Calculated properties

compound	symmetry	case	method	remark	result	experiment
CaZrN2	I41/amd	-	HSE12s	-	cell volume per atom 13 A^3/atom	-
Ag$_{3}$BiO$_{4}$	P1	-	HSE06	doubtful: it includes the strain energy of another functional's geometry	E − E(I$\bar{4}$2m ordering) 23.15 meV per atom	-
WIrCoCu	F$\bar{4}$3m	at 6 GPa	PBEsol	-	DOS within ~0.2 eV of E$_{F}$ 0.595 states/eV per atom; mean Fermi velocity ⟨v$_{F}$⟩ 2.678 10⁵ m/s; spin polarization around the Fermi energy 48.84 %; maximum atom-resolved spin moment 0.904 Bohr magnetons	-
La$_{2}$Rh$_{4}$FeP$_{3}$	P$\bar{4}$m2	-	r2SCAN	-	enthalpy of formation -1.1 eV atom⁻¹	-
Na$_{2}$Li$_{2}$MoO$_{4}$	C2/m	-	HISS	-	magnetic moment per atom 0.2 Bohr magnetons per atom	-
ScPd$_{8}$	I4/mmm	-	SevenNet-0 (machine-learned potential)	-	min. optical phonon freq. at Γ (imag. as negative) 82.31 cm⁻¹	-
Cr3Ga	Pm-3n	-	rSCAN	doubtful: it includes the strain energy of another functional's geometry	enthalpy of formation 0.1 eV atom⁻¹	formation enthalpy = -47.1 kJ/mol (give or take 0.019, by high-temperature direct synthesis calorimetry)
Ti$_{2}$ZrSnS$_{8}$	P2/m	-	r2SCAN+rVV10	-	Ti-site bond length averaged over the 6 nearest neighbours 2.451 angstrom	-
ScInS$_{2}$	R$\bar{3}$m	-	r2SCAN	-	a-axis lattice constant 3.757 angstrom; lattice constant c 22.30 angstrom; D$_{calc}$ 4.091 g/cm^3; ⟨d$_{NN}$⟩ 2.738 angstrom	-
Ge$_{2}$H$_{2}$Cl$_{4}$	P2$_{1}$/c	-	r2SCAN+rVV10	-	calculated smallest valence-to-conduction band gap at the same k-point 4.516 eV	-
La4BiAs2Te	P-1	-	PET-OMat-S (machine-learned potential)	-	arithmetic mean of the Voigt and Reuss shear moduli 30.64 GPa; polycrystalline Young's modulus (Hill) 78.04 GPa; largest normal-mode wavenumber at the simulation cell's Brillouin-zone center 155.4 cm⁻¹; E − E(P2/m ordering) 32.29 meV per atom; isotropic Poisson ratio (VRH) 0.274; longitudinal sound velocity v$_{l}$ (polycrystalline) 3.845 km s⁻¹	-
PuSi2	Cmmm	-	LDA	-	maximum atom-resolved spin moment 4.682 Bohr magnetons	-